{"compound": "Heusler TiRu2Al", "space_group": "Fm-3m", "system": "on the lattice of WRu2Al", "method": "PBEsol", "remark": "doubtful: the average over energy may be far from the value at the Fermi level itself, and can even change the other way", "density of states within about 0.2 eV of the Fermi level [states/eV per atom]": 0.928}
{"compound": "rock-salt ScAs", "space_group": "Fm-3m", "system": "+2% biaxial strain in the (001) plane, other dimensions held", "method": "PBE", "density of states within about 0.2 eV of the Fermi level [states/eV per atom]": 0.136, "energy relative to the unstrained cell [meV/atom]": 10.62, "mean in-plane stress, positive in tension [GPa]": 3.976}
{"compound": "Ti₂HfC₃", "space_group": "I4/mmm", "method": "PBEsol", "density of states within about 0.2 eV of the Fermi level [states/eV per atom]": 0.142, "shear modulus (Hill average) [GPa]": 185.5, "Young's modulus (Hill average) [GPa]": 447.7, "elastic constant C11 [GPa]": 498.7, "elastic constant C12 [GPa]": 151.3, "elastic constant C13 [GPa]": 110.4}
{"compound": "CaAl₂Si₂", "space_group": "P3̄m1", "method": "LDA", "density of states within about 0.2 eV of the Fermi level [states/eV per atom]": 0.147}
{"compound": "CsCl-type LiAg", "space_group": "Pm-3m", "method": "r²SCAN", "density of states within about 0.2 eV of the Fermi level [states/eV per atom]": 0.273, "mean Fermi velocity [10⁵ m/s]": 9.808, "Drude plasma energy (mean over directions) [eV]": 7.731, "resistivity times mean free path, ρλ (mean over directions) [10⁻¹⁶ Ω m²]": 9.762}
{"compound": "AlB2-type YB2", "space_group": "P6/mmm", "method": "LDA", "density of states within about 0.2 eV of the Fermi level [states/eV per atom]": 0.334, "mean Fermi velocity [10⁵ m/s]": 5.887, "shear modulus (Hill average) [GPa]": 167.4, "Young's modulus (Hill average) [GPa]": 384.6, "elastic constant C11 [GPa]": 397.4, "elastic constant C12 [GPa]": 50.86}
{"compound": "hexagonal vanadium diboride", "system": "pressure: 15 GPa", "method": "PBE", "density of states within about 0.2 eV of the Fermi level [states/eV per atom]": 0.380, "mean Fermi velocity [10⁵ m/s]": 5.155}
{"compound": "AgMo3", "space_group": "Pm-3m", "system": "on the lattice of AgAl3", "method": "LDA", "density of states within about 0.2 eV of the Fermi level [states/eV per atom]": 0.645, "mean Fermi velocity [10⁵ m/s]": 5.995}
{"compound": "Hf2TaC2N", "space_group": "P-3m1", "method": "PBEsol", "density of states within about 0.2 eV of the Fermi level [states/eV per atom]": 0.247, "shear modulus (Hill average) [GPa]": 204.5, "Young's modulus (Hill average) [GPa]": 497.6, "elastic constant C11 [GPa]": 552.8, "elastic constant C12 [GPa]": 143.3, "elastic constant C13 [GPa]": 181.0}
{"compound": "rock-salt hafnium nitride", "system": "-3.6% biaxial strain parallel to (110)", "method": "r²SCAN", "density of states within about 0.2 eV of the Fermi level [states/eV per atom]": 0.271, "mean Fermi velocity [10⁵ m/s]": 11.52, "Drude plasma energy (mean over directions) [eV]": 9.525, "resistivity times mean free path, ρλ (mean over directions) [10⁻¹⁶ Ω m²]": 6.595, "energy relative to the unstrained cell [meV/atom]": 54.48, "mean in-plane stress, positive in tension [GPa]": -22.32, "experiment": "HfN (Fm-3m): plasma energy 8.01 eV (film, 295 K, Drude-Lorentz fit to published optical spectra)"}
{"compound": "barium", "space_group": "Im3̄m", "system": "pressure: 6 GPa", "method": "PBEsol+SOC", "density of states within about 0.2 eV of the Fermi level [states/eV per atom]": 1.128}
{"compound": "W₂MoC₃", "space_group": "P6̄m2", "method": "r²SCAN", "density of states within about 0.2 eV of the Fermi level [states/eV per atom]": 0.163, "shear modulus (Hill average) [GPa]": 277.5, "Young's modulus (Hill average) [GPa]": 672.8, "elastic constant C11 [GPa]": 696.3, "elastic constant C12 [GPa]": 240.2, "elastic constant C13 [GPa]": 174.3}
{"compound": "gamma-molybdenum monocarbide", "space_group": "P6̄m2", "method": "PBEsol", "density of states within about 0.2 eV of the Fermi level [states/eV per atom]": 0.212, "mean Fermi velocity [10⁵ m/s]": 5.658, "shear modulus (Hill average) [GPa]": 257.0, "Young's modulus (Hill average) [GPa]": 627.0, "elastic constant C11 [GPa]": 654.4, "elastic constant C12 [GPa]": 227.7}
{"compound": "TiCu₂Al", "space_group": "Fm3̄m", "system": "pressure: 8 GPa", "method": "r²SCAN", "density of states within about 0.2 eV of the Fermi level [states/eV per atom]": 0.388, "mean Fermi velocity [10⁵ m/s]": 5.371}
{"compound": "NiSi2", "space_group": "Fm-3m", "system": "at 8 GPa", "method": "PBE", "density of states within about 0.2 eV of the Fermi level [states/eV per atom]": 0.289, "mean Fermi velocity [10⁵ m/s]": 6.514}
{"compound": "NaSnSi", "space_group": "P4/nmm", "method": "PBEsol", "density of states within about 0.2 eV of the Fermi level [states/eV per atom]": 0.300, "Drude plasma energy (mean over directions) [eV]": 5.244, "Drude plasma energy (in the basal plane) [eV]": 6.381, "Drude plasma energy (along c) [eV]": 1.036, "resistivity times mean free path, ρλ (mean over directions) [10⁻¹⁶ Ω m²]": 19.76, "resistivity times mean free path, ρλ (in the basal plane) [10⁻¹⁶ Ω m²]": 13.70}
{"compound": "YPt₅", "space_group": "P6/mmm", "method": "PBE", "density of states within about 0.2 eV of the Fermi level [states/eV per atom]": 0.681}
{"compound": "CdIrSi3", "space_group": "I4mm", "method": "PBEsol", "density of states within about 0.2 eV of the Fermi level [states/eV per atom]": 0.381, "Drude plasma energy (mean over directions) [eV]": 5.419, "Drude plasma energy (in the basal plane) [eV]": 5.903, "Drude plasma energy (along c) [eV]": 4.290, "resistivity times mean free path, ρλ (mean over directions) [10⁻¹⁶ Ω m²]": 12.04, "resistivity times mean free path, ρλ (in the basal plane) [10⁻¹⁶ Ω m²]": 10.49}
{"compound": "SrSn₂Sb₂", "space_group": "P3̄m1", "method": "r²SCAN", "density of states within about 0.2 eV of the Fermi level [states/eV per atom]": 0.495}
{"compound": "bcc tantalum", "method": "PBEsol", "density of states within about 0.2 eV of the Fermi level [states/eV per atom]": 1.306, "mean Fermi velocity [10⁵ m/s]": 6.127, "shear modulus (Hill average) [GPa]": 70.36, "Young's modulus (Hill average) [GPa]": 189.8, "elastic constant C11 [GPa]": 291.1, "elastic constant C12 [GPa]": 168.5, "experiment": "shear modulus 70 GPa, Young's modulus 186 GPa (bulk), C11 267 GPa (single crystal, 300 K), C12 157 GPa (bcc)"}
{"compound": "ScCo₂Si₂", "space_group": "I4/mmm", "method": "PBEsol", "density of states within about 0.2 eV of the Fermi level [states/eV per atom]": 0.512, "shear modulus (Hill average) [GPa]": 96.50, "Young's modulus (Hill average) [GPa]": 243.7, "elastic constant C11 [GPa]": 269.9, "elastic constant C12 [GPa]": 124.9, "elastic constant C13 [GPa]": 112.9}
{"compound": "Ti2NbRu3", "space_group": "P4/mmm", "method": "vdW-DF-cx", "density of states within about 0.2 eV of the Fermi level [states/eV per atom]": 0.542}
{"compound": "aluminum", "system": "uniaxially strained by -2% along [001]", "method": "PBE", "density of states within about 0.2 eV of the Fermi level [states/eV per atom]": 0.409, "mean Fermi velocity [10⁵ m/s]": 14.37, "Drude plasma energy (mean over directions) [eV]": 12.41, "Drude plasma energy (in the basal plane) [eV]": 12.49, "Drude plasma energy (along c) [eV]": 12.26, "resistivity times mean free path, ρλ (mean over directions) [10⁻¹⁶ Ω m²]": 5.104, "experiment": "unstrained Al (Fm-3m): plasma energy 14.76 eV (Drude fit to measurements, epsilon infinity taken as 1), plasma energy 14.98 eV, plasma energy 15 eV, product of resistivity and mean free path 7.6 10⁻¹⁶ Ω m² (single crystal, by Fuchs' model, residual resistivity against thickness)"}
{"compound": "B2 GaRu", "space_group": "Pm-3m", "method": "PBE+SOC", "density of states within about 0.2 eV of the Fermi level [states/eV per atom]": 0.939, "mean Fermi velocity [10⁵ m/s]": 4.531}
{"compound": "NbPt₂", "space_group": "Immm", "system": "at the lattice parameters of VPt₂", "method": "LDA", "density of states within about 0.2 eV of the Fermi level [states/eV per atom]": 0.459, "mean Fermi velocity [10⁵ m/s]": 7.005}
{"compound": "WSi", "space_group": "P6̄m2", "method": "PBEsol", "density of states within about 0.2 eV of the Fermi level [states/eV per atom]": 0.322, "mean Fermi velocity [10⁵ m/s]": 4.910, "Drude plasma energy (mean over directions) [eV]": 3.852, "Drude plasma energy (in the basal plane) [eV]": 3.526, "Drude plasma energy (along c) [eV]": 4.432, "resistivity times mean free path, ρλ (mean over directions) [10⁻¹⁶ Ω m²]": 17.69}
{"compound": "CsCl-type PdMg", "method": "PBE", "density of states within about 0.2 eV of the Fermi level [states/eV per atom]": 0.429, "Drude plasma energy (mean over directions) [eV]": 7.504, "resistivity times mean free path, ρλ (mean over directions) [10⁻¹⁶ Ω m²]": 8.250}
{"compound": "palladium", "system": "pressure: 20 GPa", "method": "PBEsol", "density of states within about 0.2 eV of the Fermi level [states/eV per atom]": 1.944, "mean Fermi velocity [10⁵ m/s]": 3.281, "Drude plasma energy (mean over directions) [eV]": 8.130, "resistivity times mean free path, ρλ (mean over directions) [10⁻¹⁶ Ω m²]": 3.771, "experiment": "Pd (Fm-3m) at ambient pressure: plasma energy 6.5 eV (crystalline, Drude fit)"}
{"compound": "hexagonal close-packed osmium", "method": "PBEsol", "density of states within about 0.2 eV of the Fermi level [states/eV per atom]": 0.582, "mean Fermi velocity [10⁵ m/s]": 7.952, "shear modulus (Hill average) [GPa]": 278.4, "Young's modulus (Hill average) [GPa]": 690.9, "elastic constant C11 [GPa]": 798.2, "elastic constant C12 [GPa]": 256.4, "experiment": "shear modulus 275.2 GPa (single crystal, Hill average of measured single-crystal constants), Young's modulus 620 GPa (hexagonal, 298 K), C11 749.5 GPa (single crystal, 300 K), C12 229.9 GPa (single crystal, 300 K)"}
{"compound": "HfZrCAs", "space_group": "P3m1", "method": "PBE", "density of states within about 0.2 eV of the Fermi level [states/eV per atom]": 0.671, "mean Fermi velocity [10⁵ m/s]": 2.983}
{"compound": "Ti2MoCN2", "space_group": "I4mm", "method": "PBE", "density of states within about 0.2 eV of the Fermi level [states/eV per atom]": 0.436}
{"compound": "AlNi", "space_group": "R3̄m", "method": "PBEsol", "density of states within about 0.2 eV of the Fermi level [states/eV per atom]": 0.391, "mean Fermi velocity [10⁵ m/s]": 6.435, "shear modulus (Hill average) [GPa]": 66.55, "Young's modulus (Hill average) [GPa]": 174.7, "elastic constant C11 [GPa]": 239.9, "elastic constant C12 [GPa]": 106.4, "experiment": "AlNi (Pm-3m): shear modulus 71.5 GPa (polycrystal, 295 K); AlNi (B2, Pm-3m): Young's modulus 206 GPa"}